{"compound": "wurtzite InN", "space_group": "P63mc", "system": "-2.25% biaxial strain in the (0001) plane", "method": "GFN1-xTB (tight binding)", "volume [Å3/atom]": 16.9, "observed": "unstrained InN (P63mc): volume = 15.39 Å³/atom (diffraction)"}
{"compound": "BaMg2P2", "space_group": "P-3m1", "method": "DFT-r2SCAN", "volume [Å3/atom]": 25.2}
{"compound": "DyBaSrSbO6", "space_group": "#216", "method": "SevenNet-0 (machine-learned potential)", "volume [Å3/atom]": 15.1}
{"compound": "ordered GaP0.4As0.6", "space_group": "#160", "system": "+0.75% uniaxial strain along [11-20]", "method": "GFN1-xTB (tight binding)", "volume [Å3/atom]": 23.4}
{"compound": "TlSe-type InTlTe2", "space_group": "I4/mcm", "method": "DFT-PBEsol", "volume [Å3/atom]": 29.5, "observed": "volume = 32.28 Å³/atom (diffraction)"}
{"compound": "palladium", "method": "SCAN", "volume [Å3/atom]": 14.8, "observed": "volume = 14.75 Å³/atom (diffraction)"}
{"compound": "vacancy-ordered double perovskite cesium hexachlorostannate", "method": "DFT-r2SCAN", "volume [Å3/atom]": 31.8, "observed": "volume = 30.78 Å³/atom (diffraction)"}
{"compound": "B1 lead sulfide", "system": "started as rocksalt", "method": "MACE-MPA-0 (machine-learned potential)", "volume [Å3/atom]": 27.3, "observed": "volume = 25.86 Å³/atom (120 K, diffraction)"}